Simulation summary

[rev-vdW-DF2] SnAt2 [P63mc]: reciprocal of the direction-averaged inverse hole effective mass = 0.411 m_e
[PBEsol] Cd3MgS2Te2 [Pm]: volume = 28.9 Å^3/atom
[r2SCAN+D3(BJ)] Mo2SnSe6 [Cm], -2.4% biaxial strain in the (001) plane: density of states N(E) averaged over approximately EF ± 0.2 eV = 0.296 states/eV per atom, strain energy = 8.284 meV per atom, average of the two in-plane principal stresses (tension taken as positive) = -2.557 GPa
[r2SCAN+rVV10] β-PbO: volume = 19.2 Å^3/atom; vs lab value: volume 19.08 Å³/atom (diffraction)
[LDA] Yb2AgAuIn4 [Amm2], +3% uniaxial strain along [010] (remark: 4f levels left out): calculated electronic band gap = 0.00 eV
[PBEsol] Ag2CdGeS3Se [Cm] (remark: doubtful: the gap is so narrow that the bands may be inverted): electron effective mass m* = 0.06 m_e
[MACE-MPA-0 (machine-learned potential)] HfVCo2B6 [C2/m] (remark: without LO-TO splitting): highest phonon wavenumber at q = 0 (without LO–TO splitting) = 896 cm⁻¹
[HSE06] Ta5W4Mo [P4/mmm] (remark: without LO-TO splitting): highest phonon wavenumber at q = 0 (without LO–TO splitting) = 232 cm⁻¹
[PBEsol] LiAg2TaSe4 [I-4], -4.5% uniaxial strain along [100], other dimensions held: strain energy = 9.236 meV per atom, uniaxial stress σ (positive in tension) = -2.592 GPa
[evGW0@PBEsol] BaGaBO4 [Pnma]: calculated electronic band gap = 5.82 eV
[r2SCAN+D3(BJ)] ZrTaNbMoS8 [Pmm2]: spin polarization P close to the Fermi level = 20.81 %, maximum spin magnetic moment on a single atom = 0.438 μB
[LDA] BaMgCu2P2 [P-3m1], -3% biaxial strain in the (10-10) plane: calculated electronic band gap = 0.00 eV